First-principles data

Crystal & Symmetry & experiment & Functional & Remark & Heat of formation [eV/atom] \\
\hline
Co$_2$Pd & P$\bar{3}$m1 & - & GGA-PBEsol & - & 0.1 \\
BaSr$_2$Ta$_3$O$_9$ & Cmmm & - & GGA-PBE & - & -2.9 \\
Ba2MgF6 & P-3m1 & - & GGA-PBE & - & -3.6 \\
zinc-blende SiGe & F-43m & - & r²SCAN & - & 0.0 \\
ZrNb$_5$N$_6$ & R32 & - & PET-MAD-S 1.6 (machine-learned potential) & - & -1.4 \\
Li$_3$W$_4$O$_{12}$ & Im$\bar{3}$m & - & GGA-PBEsol & - & -2.2 \\
Ca$_4$As$_2$Se & P$\bar{6}$m2 & - & r²SCAN & - & -1.3 \\
HfTiO$_4$ & P$\bar{4}$m2 & HfTiO4 (orthorhombic alpha-PbO2 type, disordered, Pbcn): formation enthalpy = -2034 kJ/mol, or -3.513 eV/atom (powder, 298 K, oxide-melt solution calorimetry with tabulated oxide enthalpies) & GGA-PBE & - & -3.2 \\
WMoS$_4$ & R3m & - & optB88-vdW & - & -1.2 \\
InGaN2 & P3m1 & - & PET-OMat-S (machine-learned potential) & - & -0.2 \\
HfSnSe$_4$ & P2/m & - & LDA & doubtful: it includes the strain energy of another functional's geometry & -0.8 \\
GeCO4 & P4/nbm & - & SevenNet-l3i5 (machine-learned potential) & - & -0.7 \\
Sc$_2$O$_3$ & C2/m & Sc2O3 (cubic, Ia-3): formation enthalpy = -1908 kJ/mol (298 K) & GGA-PBEsol & - & -3.6 \\
Hf2TiCrN4 & P2/m & - & GGA-PBE & - & -1.3 \\
Sr3NiBi3 & Cmce & - & GGA-PBE & - & -0.6 \\
TaVN$_2$ & Imm2 & - & PET-OMat-S (machine-learned potential) & - & -1.2 \\